Q: What does SevenNet-0 (machine-learned potential) give for ordered K0.5Na0.5AgSe [#8]?
A: The G_VRH is 6.36 GPa, the Hill-averaged Young's modulus is 16.88 GPa and the frequency of the highest optical mode at Γ in the computed cell is 217.6 cm^-1.

Q: What does RPBE give for a two-dimensional structure of TiZr2Se6 (remark: doubtful: the cell and its end members may not have kept one structure)?
A: The mixing energy relative to isostructural TiSe2 and ZrSe2 sheets is 14.63 meV per atom.

Q: What does PBE give for the (100) surface of ZrCuSiAs [P4/nmm] (3.6 Å film)?
A: The E_vac − EF is 4.69 eV.

Q: What does r2SCAN give for a (001)-oriented slab of titanium disilicide (about 7 Å thick, with tantalum in place of the outermost silicon)?
A: The calculated energy gap is 0.00 eV.

Task: estimate the TASK result for F substituting for O in CaRh2O4 [Fd-3m] (12.5% F).
Answer: total magnetic moment per cell 1 Bohr magnetons and largest local magnetic moment (spin contribution) 0.799 Bohr magnetons

Task: estimate the PBE result for ordered CdS0.6Te0.4 [#119].
Answer: G_VRH 15.15 GPa, Hill-averaged Young's modulus 40.88 GPa, elastic tensor component C11 72.16 GPa, elastic tensor component C12 26.94 GPa and elastic tensor component C13 38.98 GPa

Task: estimate the PBEsol result for a (100) film of Pt3Au2Cu (about 9 Å thick (on the ordered crystal's own axes)).
Answer: E_vac − EF 5.39 eV

Task: estimate the r2SCAN result for a neutral P vacancy in In2NP [R3m] (28-atom cell).
Answer: average outward displacement of the defect's nearest neighbors -0.186 Å and largest displacement of a host atom 0.390 Å

Task: estimate the LDA result for a (001) slab of galena (lead monosulfide) (slab thickness = 14.6 Å).
Answer: calculated minimum vertical band gap 0.559 eV
In the lab, bulk PbS (rocksalt, Fm-3m) shows a smallest direct gap of 0.41 eV (300 K).

Q: What does r²SCAN+rVV10 give for ordered Na0.5Li0.5TaO3 [#146]?
A: The CBM effective mass is 2.48 m0.

Task: estimate the r²SCAN+D3(BJ) result for substitutional cadmium on the indium site (CdIn) (site 2 of 2) in ordered In2S2.5Se0.5 [#5] (1 of 16 replaced).
Answer: calculated maximum gap around the Fermi energy 0.750 eV and calculated energy gap between occupied and unoccupied states 0.000 eV

Task: estimate the PBEsol result for L1₁-ordered CuPt.
Answer: length of lattice vector a 2.696 Å and length of lattice vector c 12.78 Å
In the lab, it shows a = 2.7, c = 12.9 Å (L1_1 (rhombohedral, ordered)).

Q: What does PBEsol give for a neutral rubidium vacancy defect (VRb) (next to 4 Br and 2 I) in ordered RbBr0.5I0.5 [#123] (calculated in a cell of 32 atoms)?
A: The average outward displacement of the defect's nearest neighbors is 0.139 Å and the largest displacement of a host atom is 0.217 Å.

Q: What does PBEsol give for TaHfC2 [#166]?
A: The E_f is -0.89 eV/atom.

Task: estimate the rigid-ion Morse (force field) result for Zr2SnSiO8 [I-4m2].
Answer: volume 12.2 Å³/atom

Task: estimate the rigid-ion Morse (force field) result for rock-salt burnt lime [#225].
Answer: volume 13.6 Å³/atom
Experimentally, it has a volume of 13.95 Å³/atom (298 K, diffraction).

Q: What does PBE give for substitutional chlorine on the oxygen site (ClO) in zirconium(IV) silicate [#141] (1 of 24 replaced)?
A: The length of lattice vector a is 6.779 Å, the length of lattice vector c is 6.082 Å, the mean dopant–nearest-neighbour distance is 2.061 Å and the change in average atomic volume is 3.972 %.

Task: estimate the PBEsol result for the ordered Ta0.5Nb0.5N (100) surface [#44] (slab thickness = 7.2 Å).
Answer: E_vac − EF 4.80 eV

Q: What does PBEsol give for Al2GaPSb2 [I-4m2]?
A: The CBM effective mass is 0.08 m0.

Q: What does PBEsol give for a (010) film of PdNiSi2 (about 12 Å thick (on the ordered crystal's own axes), with Ru for the outermost Pd)?
A: The mean nearest-neighbor separation is 2.296 Å, the thickness excluding van der Waals radii is 10.59 Å and the minimum distance d_min from a substitution site to any atom in the rest of the slab is 2.287 Å.

Q: What does SCAN give for substitutional fluorine on the oxygen site (FO) in η-Pd2Zr4O (1 of 4 replaced)?
A: The density of states within about 0.4 eV of the Fermi energy is 0.913 states/eV per atom.

Task: estimate the revPBE+D3(BJ) result for the ordered Mg0.5Zn0.5O (11-20) surface [#187] (slab thickness = 8.8 Å).
Answer: CBM depth below vacuum 3.32 eV

Task: estimate the PBEsol result for HfScSi [#194].
Answer: density of states within about 0.4 eV of the Fermi energy 0.875 states/eV per atom

Task: estimate the PET-OMAD-S (machine-learned potential) result for the α-elemental gallium (100) surface (slab thickness = 4.5 Å).
Answer: specific surface energy 0.64 J/m2
In the lab, Ga (Cmce) shows a mean surface energy of 0.767 J/m² (283 to 293 K).